| formula | symmetry | case | functional | remark | result | measured |
|---|---|---|---|---|---|---|
| tetragonal YAgSe2 | #113 | - | WC | - | electron effective mass 0.29 m₀ | - |
| tetragonal Sc2Ag3 | #139 | at 2.5 gigapascals | r2SCAN meta-GGA | without LO-TO splitting | top zone-centre optical mode 235 1/cm | - |
| monoclinic Ge2Zn3O5 | #8 | - | r2SCAN meta-GGA | without LO-TO splitting | top zone-centre optical mode 673 1/cm | - |
| tetragonal TiNi6Cd | #123 | - | PET-OMat-S (machine-learned potential) | - | softest optical mode frequency at q = 0 (negative if unstable) 106.6 1/cm | - |
| TaCu2 | P6/mmm | - | BEEF-vdW | - | density of states within about 0.2 eV of the Fermi energy 0.356 states/eV per atom; average Fermi velocity 4.945 10⁵ m/s | - |
| C40 chromium disilicide | #180 | - | HSE06 hybrid DFT | - | computed minimum vertical band gap 1.464 eV | smallest direct gap 0.67 eV (optical absorption) |
| orthorhombic Nb3Mn | #65 | - | PET-OMat-S (machine-learned potential) | - | B0 168 GPa | - |
| Mo2Al | Cmcm | - | GGA-PBEsol | - | cell volume per atom 15.1 A^3/atom | - |
| Al3AsSb2 | I-4m2 | - | DFT-LDA | - | electron effective mass 0.10 m₀ | - |
| face-centered cubic vanadium metal | - | - | SCAN | - | cell volume per atom 13.6 A^3/atom | V (Im-3m): volume 13.78 Å³/atom (diffraction) |
| tetragonal MoRu3Al2 | #123 | - | GGA-PBEsol | - | computed Eg 0.00 eV | - |
| cubic PdSi2 | #225 | - | LAK | - | E_f 0.07 eV atom⁻¹ | - |
| rhombohedral Sc2SbSe | #160 | - | PET-MAD-S 1.6 (machine-learned potential) | - | softest optical mode frequency at q = 0 (negative if unstable) 120.2 1/cm | - |
| rhombohedral Ta2W4Mo | #166 | - | SOGGA | - | density of states within about 0.2 eV of the Fermi energy 0.381 states/eV per atom | - |
| tetragonal KBa2SbO | #123 | - | HSE06 hybrid DFT | - | E_f -1.60 eV atom⁻¹ | - |
| cubic Pb2AlTaO6 | #225 | - | MACE-MPA-0 (machine-learned potential) | - | cell volume per atom 12.5 A^3/atom | - |
| tetragonal Hf2WPd | #123 | - | PET-OMat-S (machine-learned potential) | - | arithmetic mean of the Voigt and Reuss shear moduli 50.36 GPa; E_Hill 136.3 GPa; C11 206.4 GPa; C12 145.8 GPa; C13 122.3 GPa; C33 202.4 GPa | - |
| trigonal VTi2SiC4 | #156 | - | HSE06 hybrid DFT | - | cell volume per atom 11.8 A^3/atom | - |
| tetragonal Ga3AsSb2 | #119 | - | r2SCAN meta-GGA | - | unit-cell parameter a 4.231 Å; length of lattice vector c 17.93 Å; D_calc 5.460 g cm⁻³; mean nearest-neighbor separation 2.572 Å | - |
| SrHgSn | P63mc | +2% uniaxial strain along [0001] | DFT-LDA | - | cell volume per atom 27.3 A^3/atom | - |
| orthorhombic SbAsS2F2 | #31 | - | rVV10 | - | hole conductivity effective mass (directional harmonic mean) 0.870 m₀ | - |
| TaNb2Ga | P4/mmm | - | HSE06 hybrid DFT | - | density of states within about 0.2 eV of the Fermi energy 0.377 states/eV per atom; average Fermi velocity 3.868 10⁵ m/s; arithmetic mean of the Voigt and Reuss shear moduli 85.10 GPa; E_Hill 221.4 GPa; C11 289.3 GPa; C12 156.9 GPa | - |
| rock-salt CaO | Fm-3m | +1.5% shear strain between [110] and [001] | MS2 | - | computed minimum vertical band gap 4.391 eV | unstrained CaO (NaCl structure, Fm-3m): smallest direct gap 6.88 eV (2 K, at X) |
| rhombohedral Ga5B3P8 | #160 | - | PET-MAD-S 1.6 (machine-learned potential) | - | B0 103 GPa | - |